{"compound": "HMnOF", "space_group": "Cmc21", "method": "GW (G₀W₀@r2SCAN)", "calculated band gap [eV]": 4.54}
{"compound": "wurtz-stannite AgCd2GaS4", "system": "uniaxial strain ∥ [001]: -3.6%", "method": "HSE12s", "calculated band gap [eV]": 2.47, "measured": "unstrained AgCd2GaS4 (Pmn21): band gap 2.28 eV (single crystal, 297 K, optical absorption edge)"}
{"compound": "Rb2NiPbO4", "space_group": "P2/m, No. 10", "method": "HSE06", "calculated band gap [eV]": 2.47}
{"compound": "LiAgC2", "space_group": "P-6m2", "system": "+3% biaxial strain in the (0001) plane", "method": "PBEsol", "calculated band gap [eV]": 1.35}
{"compound": "NaLaZr2O6", "space_group": "R3", "system": "-0.75% uniaxial strain along [1-100]", "method": "HSE06", "calculated band gap [eV]": 5.54}
{"compound": "Ba2IrPdIn4", "space_group": "Amm2, No. 38", "method": "N12", "calculated band gap [eV]": 0.00}
{"compound": "Nb3MoCu2Al6", "space_group": "P3m1, No. 156", "system": "+1.5% [11-20]/[0001] shear strain", "method": "r2SCAN-L", "calculated band gap [eV]": 0.00}
{"compound": "TaTiMn4B2", "space_group": "Amm2", "method": "PBEsol+DMFT", "calculated band gap [eV]": 0.00}